Calculated properties

PET-OMat-S (machine-learned potential) gives Ba2Ag2CTe (space group P-6m2) a min. optical phonon freq. at Γ (imag. as negative) of -48.23 cm-1. r2SCAN meta-GGA gives Ag4CuNiSb2 (space group Pmm2) an E_form of 0.1 eV atom⁻¹. rev-vdW-DF2 predicts that PbGe2C (space group P3m1) (-3% biaxial strain in the (0001) plane) has an average volume per atom of 19 Å³/atom. HSE06@PBE predicts that a sheet of PtSSe has a theoretical VBM–CBM gap of 2.3 eV. PBE+D3(BJ) predicts that rock-salt ZnO has an average volume per atom of 10 Å³/atom. As measured, ZnO (P63mc) has a volume of 11.90 Å³/atom (293 K, diffraction). PBE+U gives Ca4FeVO8 (space group Cmmm) a net spin moment of 0.0 μB per atom. vdW-DF-cx gives WMoN2F2 (space group P-6m2) an average volume per atom of 12 Å³/atom. r2SCAN meta-GGA predicts that layered hexagonal ScN has a theoretical VBM–CBM gap of 0.8 eV. Measurements on ScN (rock salt, Fm-3m) find a band gap of 1.2 eV (ARPES). r2SCAN meta-GGA gives ZnGeAs2 (space group R3m) an E_form of -0.2 eV atom⁻¹. In experiments on ZnGeAs2 (I-42d), the formation enthalpy is -73.2 kJ/mol. PET-OMat-S (machine-learned potential) gives Co4FePt3 (space group I4/mmm) an average volume per atom of 13 Å³/atom. DFT-LDA gives LaB6 (space group Pm-3m) an electronic density of states near the Fermi level (within about 0.2 eV) of 0.128 states/eV per atom. PET-OMat-S (machine-learned potential) gives Ca2BiBr (space group P-6m2) (remark: without LO-TO splitting) a maximum zone-center phonon frequency (no LO-TO splitting) of 224 cm-1. HSE06@PBE predicts that HfSn2SiO8 (space group Pmmm) (-2% (001) biaxial strain) has a theoretical smallest valence-to-conduction band gap at the same k-point of 3.867 eV. DFT-LDA gives SrZnSe2 (space group P3m1) (at a pressure of 0.5 GPa) an electron band mass of 0.11 m₀. DFT-LDA gives Nb2GeSn (space group P3m1) an electronic density of states near the Fermi level (within about 0.2 eV) of 0.986 states/eV per atom. DFT (PBE) predicts that Al2PSb (space group R3m) (+1% (0001) biaxial strain) (remark: without LO-TO splitting) has a maximum zone-center phonon frequency (no LO-TO splitting) of 402 cm-1. revPBE+D3(BJ) gives Se (space group P3121) an average volume per atom of 23 Å³/atom. Experimentally, it has a volume of 27.26 Å³/atom (diffraction). DFT (PBE) predicts that InGa2P3 (space group P3m1) (remark: doubtful: it includes the strain energy of another functional's geometry) has an E_form of -0.3 eV atom⁻¹. DFT-LDA gives NaY2FeO6 (space group R-3) (-1.5% uniaxial strain along [0001]) an electron band mass of 1.44 m₀. DFT (PBE) predicts that an atomically thin sheet of ZnPb2O3 (at the lattice parameters of ZnSn2O3) (remark: doubtful) has a hole effective mass mh* harmonically averaged over directions of 0.803 m₀. DFT (PBE) gives Ta6Ni16Si7 (space group Fm-3m) a maximum local spin moment of 0.000 Bohr magnetons. DFT (PBEsol) gives BaAlGe (space group P-6m2) (remark: without LO-TO splitting) a maximum zone-center phonon frequency (no LO-TO splitting) of 340 cm-1. DFT (PBE) gives HfVFe4 (space group P63/mmc) a net spin moment of 0.8 μB per atom. DFT (PBEsol) predicts that ScAlN2 (space group R3m) (+0.75% (10-10) biaxial strain) has an average volume per atom of 12 Å³/atom.